Computed values

B4 magnesium oxide was studied in GW (G₀W₀@PBE), where its theoretical lowest direct band-gap energy E_dir equals 5.655 eV. Measurements on MgO (Fm-3m) find a band gap of 7.8 eV (direct).
FePtNi2 (Pmmm) (-2.4% biaxial strain in the (001) plane) was studied in LDA, where its length of lattice vector a equals 2.520 Å, its b lattice parameter equals 3.390 Å, its lattice constant c equals 5.311 Å, its ρ equals 13.48 g cm⁻³, its mean nearest-neighbor separation equals 2.452 Å and its d_min(Pt–first shell) equals 2.520 Å.
Within r²SCAN, Cs2SnGeCl6 (Pm) is found to have an average electron effective mass of 1.99 m_0.
CuPt-ordered InGaAs2 (R3m) was studied in PBE+D3(BJ), where its cell volume per atom equals 26.2 Å^3/atom.
A 2D sheet of gallium telluride was studied in GGA-PBEsol (remark: without LO-TO splitting), where its highest optical phonon frequency at Γ equals 283 cm-1.
Within r²SCAN, In3Cu5O4 (#5) ((001) in-plane biaxial strain of -1%) is found to have a largest O–ligand distance in the first coordination shell of 1.869 Å and a perpendicular strain ε_⊥ along the (001) normal of 2.109 %.
CaZn2NSb (#47) was studied in PET-OMAD-S (machine-learned potential), where its G_Hill equals 42.66 GPa, its modulus of elasticity (Hill average) equals 107.4 GPa, its Hill-averaged Poisson ratio equals 0.259, its v_L (polycrystal) equals 4.730 km/s, its polycrystalline shear wave velocity equals 2.699 km/s and its Debye temperature Θ_D from the average sound velocity equals 344.7 K.
Co3Cu4Ti (#156) was studied in SevenNet-0 (machine-learned potential), where its cell volume per atom equals 11.9 Å^3/atom.
FeRuCo3Ni3 (#115) (uniaxially strained by +2% along [100], zero transverse strain) was studied in GGA-PBE, where its theoretical band gap equals 0.00 eV.
Within GGA-PBEsol, CuGaW2O8 (#3) is found to have an average electron effective mass of 1.55 m_0.
Ti2TaAl3 (#47) ((100) in-plane biaxial strain of +1%) was studied in GGA-PBEsol, where its largest Ta–ligand distance in the first coordination shell equals 2.857 Å and its perpendicular strain ε_⊥ along the (100) normal equals -0.524 %.
Within GGA-PBEsol, Zn5STe4 (R3m) is found to have a m_h* (harmonic average over directions) of 0.200 m_0.
Within LDA, SnGeSiO6 (P2) is found to have a length of lattice vector a of 5.340 Å, a b lattice parameter of 5.971 Å, a lattice constant c of 5.447 Å, a ρ of 3.433 g cm⁻³, a mean nearest-neighbor separation of 1.688 Å and an angle β between the conventional lattice vectors a and c of 118.5 °.
Within GGA-PBE, rutile tin dioxide (#136) (uniaxial [001] strain of -3%) is found to have a lowest optical phonon frequency at Γ (imaginary shown as negative) of 104.7 cm-1.
Hf2ZrNb3N6 (#156) was studied in SCAN (remark: doubtful: it includes the strain energy of another functional's geometry), where its formation enthalpy equals -1.56 eV atom⁻¹.
Hf2Zr3Se10 (C2/m) (+0.75% uniaxial strain along [010]) was studied in GGA-PBE, where its ΔE vs. the undeformed cell equals 0.362 meV per atom and its uniaxial stress (+ tensile, − compressive) equals 0.722 GPa.
Within r²SCAN, Zn2SSe (#156) is found to have an average electron effective mass of 0.17 m_0.
Si5C4Ge (Cm) (+0.8% biaxial strain in the (001) plane) was studied in PET-OMAD-S (machine-learned potential), where its ΔE vs. the undeformed cell equals 1.694 meV per atom and its average in-plane stress (tensile positive) equals 2.819 GPa.
KBiZr2O6 (#123) was studied in CHGNet 0.3.0 (machine-learned potential), where its G_Hill equals 55.34 GPa, its modulus of elasticity (Hill average) equals 148.1 GPa, its elastic constant C11 equals 262.0 GPa, its elastic constant C12 equals 74.18 GPa, its elastic constant C13 equals 101.7 GPa and its elastic constant C33 equals 304.8 GPa.
Within PET-OMAD-S (machine-learned potential), Na2La2Ti3O10 (I4/mmm) (+4.5% biaxial strain in the (001) plane) is found to have a cell volume per atom of 13.0 Å^3/atom. When unstrained Na2La2Ti3O10 (I4/mmm) is measured, the volume is 12.36 Å³/atom (diffraction).
PbZnSSe (#160) was studied in GGA-PBEsol, where its formation enthalpy equals -0.45 eV atom⁻¹.
rock-salt cesium bromide was studied in GGA-PBE, where its cell volume per atom equals 50.2 Å^3/atom.
NaAsNF (#160) was studied in GW (G₀W₀@PBE), where its theoretical lowest direct band-gap energy E_dir equals 2.982 eV.
AlCo3 (#187) (at the lattice parameters of FeCo3) was studied in WC, where its DOS within ~0.2 eV of E_F equals 0.775 states/eV per atom, its Fermi velocity averaged over the Fermi surface equals 2.883 10⁵ m/s, its electron spin polarization in an energy window around E_F equals -42.42 % and its largest single-site spin moment (m_max) equals 1.660 Bohr magnetons.